DFT-PBE predicts that Li7TaO6 (#146) has a theoretical electronic band gap of 4.57 eV.
PET-OMat-S (machine-learned potential) predicts that AlBN2 (P-6m2) (remark: doubtful: it includes the strain energy of another functional's geometry) has an E_f of -0.48 eV per atom.
DFT-PBE gives ScCu2InO4 (#149) (remark: doubtful: it includes the strain energy of another functional's geometry) an E_f of -1.69 eV per atom.
PBE+D3 predicts that ordered InSe0.5S0.5 (#164) has a compression modulus of 31 GPa.
In the lab, AlN (P63mc) shows a shear modulus of 135 GPa (isotropic average of measured elastic constants), a Poisson's ratio of 0.24 (ceramic, 298 K, hot-pressed), a longitudinal speed of sound of 10.4 km/s and a transverse speed of sound of 6.396 km/s (single crystal, average of measured single-crystal elastic constants). In the lab, AlN (hexagonal, P63mc) shows a Young's modulus of 308 GPa (ceramic). PET-MAD-S 1.6 (machine-learned potential) gives aluminium nitride (#194) a modulus of rigidity (Hill average) of 189.4 GPa, a Hill Young's modulus E_H of 452.9 GPa, a relative energy vs. the sphalerite-type polymorph of 296.1 meV/atom, a ν (Hill average) of 0.196, a polycrystalline P-wave velocity of 11.10 km s⁻¹ and a transverse wave speed c_T in a polycrystalline solid of 6.828 km s⁻¹.
DFT (LDA) gives Sc6InN7 (Immm) a lattice constant a of 3.162 angstrom, a length of lattice vector b of 4.462 angstrom, a unit cell dimension c of 22.06 angstrom, a ρ_calc of 5.149 g/cm^3, an average nearest-neighbour interatomic distance of 2.206 angstrom and a minimum distance from Sc to its nearest neighbors of 2.178 angstrom.
revTPSS predicts that W2MoCrN4 (#156) (remark: doubtful: it includes the strain energy of another functional's geometry) has an E_f of -0.37 eV per atom.
DFT-PBE gives ordered Sc0.6Al0.4N (#166) (under biaxial strain of +0.8% in the (0001) plane) an electron effective mass of 0.35 m0.